Computed values

At the PET-OMAD-S (machine-learned potential) level, Tl<sub>2</sub>PBi [#122] shows a G<sub>VRH</sub> of 13.37 GPa, an isotropic Young's modulus in the Voigt–Reuss–Hill (VRH) scheme of 35.93 GPa, an elastic stiffness c11 of 49.53 GPa, an elastic stiffness c12 of 33.94 GPa, an elastic stiffness c13 of 32.49 GPa and an elastic stiffness c33 of 48.46 GPa.
According to r2SCAN, Cu2CdSiO4 [C2/m] (on the lattice of Cu2ZnSiO4) has a mean NN distance of 1.814 Å and a mean bond length between the Cd site and its 6 nearest neighbours of 2.159 Å.
At the HSE06 level, Co3Ni [Pm-3m] (at 4.5 GPa) shows a minimum optical phonon frequency ω<sub>min</sub> at the Γ point (imaginary modes negative) of 199.6 cm⁻¹.
At the PET-OMAD-S (machine-learned potential) level, MoCaS<sub>4</sub> [#88] shows a bulk elastic modulus of 42 GPa.
According to PBEsol, α-V2O5 [Pmmn] has a cell volume per atom of 13 Å^3/atom. Experimentally, it has a volume of 12.91 Å³/atom (diffraction).
According to r2SCAN, SnZnCu<sub>2</sub>Se<sub>3</sub>Te [#8] has a shortest center-to-vertex distance in the Zn coordination polyhedron of 2.477 Å and a longest Zn–neighbour distance in the first coordination sphere of 2.636 Å.
According to PBEsol, VZrC<sub>2</sub> [#194] has a cell volume per atom of 11 Å^3/atom.
According to HSE06, In<sub>2</sub>Ru<sub>3</sub>W [#123] has a minimum optical phonon frequency ω<sub>min</sub> at the Γ point (imaginary modes negative) of 85.08 cm⁻¹.
According to HSE06+D3(BJ), Mo3S3Se2Te [P3m1] has a heat of formation of -0.8 eV per atom.
According to OFR2, RuTa<sub>3</sub> [#71] (remark: doubtful: it includes the strain energy of another functional's geometry) has a heat of formation of -0.2 eV per atom.
At the HSE06 level, TiIr [Cmmm] shows a cell volume per atom of 15 Å^3/atom. Experiment gives TiIr (P4/mmm) a volume of 15.21 Å³/atom (diffraction).
At the r2SCAN level, ScLaTe [#129] shows a resistivity ρ at 300 K of 38 μΩ cm.
At the r2SCAN level, GaAgSSe [#24] shows a lattice constant a of 5.766 Å, a b-axis length of 5.986 Å, a c-axis lattice parameter of 10.70 Å, a mass density of 5.190 g/cc and a mean NN distance of 2.390 Å.
At the PET-OMat-S (machine-learned potential) level, CaCs<sub>2</sub>Br<sub>2</sub>I<sub>2</sub> [#139] shows a heat of formation of -1.9 eV per atom.
According to r2SCAN, CuNaC<sub>2</sub> [#123] has a cell volume per atom of 17 Å^3/atom.
At the PBEsol level, fcc Al (-3.6% uniaxial strain along [111]) shows a density of states within about 0.2 eV of the Fermi energy of 0.376 states/eV per atom, an average Fermi velocity of 14.87 10⁵ m/s, a polarization-averaged intraband plasma energy of 12.46 eV, an ab-plane unscreened plasma frequency of 12.68 eV, a Drude ħω_p (c-axis component) of 12.00 eV and a bulk resistivity × MFP, directional mean of 4.997 10⁻¹⁶ Ω m². Experiment gives unstrained Al (Fm-3m) a plasma energy of 14.76 eV (Drude parameter), a plasma energy of 14.98 eV and a product of resistivity and mean free path of 7.6 10⁻¹⁶ Ω m² (single crystal, by Fuchs' model, residual resistivity against thickness). Experiment gives unstrained Al (fcc, Fm-3m) a plasma energy of 14.75 eV (optical).
According to B1WC, SiWO<sub>5</sub> [#15] has a cell volume per atom of 13 Å^3/atom.
According to PBEsol, PtW [#51] has a heat of formation of -0.3 eV per atom.
According to HSE06, Ba2Lu2O5 [Ima2] has a heat of formation of -3.2 eV per atom.
At the PET-OMat-S (machine-learned potential) level, InMn<sub>2</sub>SbO<sub>6</sub> [#146] (remark: not the ground state) shows a bulk elastic modulus of 146 GPa.
At the r2SCAN level, Cu<sub>3</sub>Ca<sub>2</sub>Si [#166] shows a phonon-limited basal-plane resistivity at 300 K of 27.19 μΩ cm, an e-ph resistivity at 300 K (I ∥ c) of 18.32 μΩ cm, an e-ph coupling constant of 0.457 and an electronic MFP λ<sub>e</sub> (T = 300 K) of 6.289 nm.
At the PET-MAD-S 1.6 (machine-learned potential) level, VSiC<sub>2</sub> [#160] shows a G<sub>VRH</sub> of 105.1 GPa, an isotropic Young's modulus in the Voigt–Reuss–Hill (VRH) scheme of 272.2 GPa, an elastic stiffness c11 of 392.0 GPa, an elastic stiffness c12 of 118.0 GPa, an elastic stiffness c13 of 149.9 GPa and an elastic stiffness c33 of 374.5 GPa.
At the r2SCAN level, CuAg<sub>2</sub>Mo [#139] shows an elastic stiffness c13 of 141.8 GPa, an elastic stiffness c33 of 198.2 GPa, an elastic stiffness c44 of 77.53 GPa, a ν<sub>VRH</sub> of 0.366, a polycrystalline longitudinal elastic wave velocity v<sub>l</sub> of 4.671 km/s and a transverse wave speed c<sub>T</sub> in a polycrystalline solid of 2.145 km/s.
At the HSE06 level, IrAgK<sub>2</sub>Cl<sub>6</sub> [#164] shows a minimum optical phonon frequency ω<sub>min</sub> at the Γ point (imaginary modes negative) of -37.86 cm⁻¹.
According to SevenNet-0 (machine-learned potential), CuAu<sub>2</sub>Pd<sub>5</sub> [#139] has a cell volume per atom of 16 Å^3/atom.
According to r²SCAN+SOC, Al<sub>2</sub>PtCu [#65] (remark: doubtful) has an average Fermi velocity of 10.49 10⁵ m/s.
According to PET-OMat-S (machine-learned potential), TiHfSi [#69] has a G<sub>VRH</sub> of 91.96 GPa, an isotropic Young's modulus in the Voigt–Reuss–Hill (VRH) scheme of 224.7 GPa, a ν<sub>VRH</sub> of 0.222, a polycrystalline longitudinal elastic wave velocity v<sub>l</sub> of 5.616 km/s, a transverse wave speed c<sub>T</sub> in a polycrystalline solid of 3.358 km/s and a θ<sub>D</sub> from elastic constants of 428.0 K.
At the r2SCAN level, ordered Hg<sub>0.25</sub>Zn<sub>0.75</sub>Te [#38] shows a calculated min. direct gap of 0.949 eV.
At the LDA level, ordered YTe<sub>0.75</sub>Se<sub>1.25</sub> [#42] shows a heat of formation of -1.5 eV per atom.
At the HSE06 level, AuCsSe<sub>3</sub> [#15] shows a calculated min. direct gap of 1.819 eV.
At the PBEsol level, AuPtRhZr [#47] shows a cell volume per atom of 16 Å^3/atom.
At the LDA level, Al<sub>3</sub>In<sub>4</sub>P<sub>6</sub>Sb [#8] (remark: doubtful: it includes the strain energy of another functional's geometry) shows a heat of formation of -0.3 eV per atom.